Calculated properties

crystal, space group, system, theory, remark, result, experiment
NbPt3, #221, -, AM05, -, atomic volume 15.4 Å3/atom, NbPt3 (P21/m): volume 15.35 Å³/atom (diffraction)
Sn (tin), #69, -, HSE06, -, density of states within about 0.4 eV of the Fermi energy 0.489 states/eV per atom; frequency of the highest optical mode at Γ in the computed cell 97.71 cm-1, -
Co2Ta, #65, -, r²SCAN, -, computed E_g 0.00 eV, -
BaCl4I4Sr3, #107, -, HSE06, without LO-TO splitting, highest phonon wavenumber at q = 0 (without LO–TO splitting) 157 cm-1, -
AgSn2, #225, -, LDA, doubtful, density of states within about 0.2 eV of the Fermi energy 0.511 states/eV per atom; average v_F 10.52 10⁵ m/s, -
BaPt4Cd, F-43m, on the lattice of BaPt4In, PBEsol, -, density of states within about 0.2 eV of the Fermi energy 0.747 states/eV per atom, -
Mo3Ni, Pm-3n, -, r²SCAN, -, computed E_g 0.00 eV, -
Cd4S2SeTe, #8, -, r²SCAN, -, atomic volume 28.5 Å3/atom, -